Cu2 Mn1 O4 Si1 (I-42m, #121) was studied in r2SCAN+U, where its mean atomic volume equals 11.6 Å³/atom.
Within r2SCAN+U+rVV10, MnInO(AsO4) (P21/c) is found to have a mean atomic volume of 12.0 Å³/atom.
In experiments on Ca1 O4 S1 (Cmcm), the volume is 12.63 Å³/atom (diffraction). Ca1 O4 S1 (P-3, #147) was studied in r²SCAN, where its mean atomic volume equals 16.8 Å³/atom.
Li2 Pd5 Te1 (I4/mmm, #139) was studied in r²SCAN, where its mean atomic volume equals 15.1 Å³/atom.
Within r²SCAN, Y3CuO5 (P-1) is found to have a mean atomic volume of 14.9 Å³/atom.
In experiments on Be2C (Fm-3m), the volume is 6.77 Å³/atom (diffraction). Within r2SCANh, Be2C (P63/mmc) is found to have a mean atomic volume of 7.0 Å³/atom.
Within r²SCAN, Ag7Mg7Fe3AlO3F27 (P3) is found to have a mean atomic volume of 12.0 Å³/atom.
Within r²SCAN, Zr3NbRu4B8 (Pm) is found to have a mean atomic volume of 11.3 Å³/atom.